Computed values

* Na2NiP2 (Cmcm): DFT-HSE06 theoretical minimum direct energy gap 1.25 eV
* KGe2H (P6_3mc): DFT-r2SCAN lowest direct bandgap of the r²SCAN bands used as model input 0.95 eV
* cadmium zirconate (R3c): r2SCAN+rVV10, averaged at 300 K average effective mass of holes 3.19 mₑ
* KAg2PS4 (I-42m): DD-RSH-CAM with spin-orbit coupling theoretical E_gap 2.95 eV; vs measured: band gap 2.92 eV (powder, optical absorption edge)
* MgAuIn (F-43m): DFT-r2SCAN lowest plasma energy ħω_p over all polarisations 7.63 eV, α_sol (flat surface) 21 %, Q_LSP (−ε′/ε″) at 633 nm 3.08, optical reflectivity at a wavelength of 633 nm 87 %, luminous transmittance in daylight (10 nm film) 53 %, reflectance contrast between polarisations at 633 nm 0 points
* TlCuThTeSe2 (Cmcm): r2SCAN+rVV10 net magnetic moment μ 0.00 μB/atom
* Na2TiSe3 (C2/c): r2SCAN+rVV10 net magnetic moment μ 0.00 μB/atom
* Y3O4Br (Cmcm): r2SCAN+rVV10 average volume per atom 17.1 Å³ per atom
* wurtzite magnesium telluride: DFT-r2SCAN high-frequency dielectric constant ε∞ (r2SCAN) 4.95
* SrPdPt (Imma): PET-OMAD isochoric thermal pressure coefficient γV (ML potential, 300 K) 4.01 MPa/K
* B3P4N3Se2 (P3): DFT-HSE06 theoretical E_gap 3.15 eV
* ZrPtP (Pnma): DFT-PBEsol net magnetic moment μ 0.00 μB/atom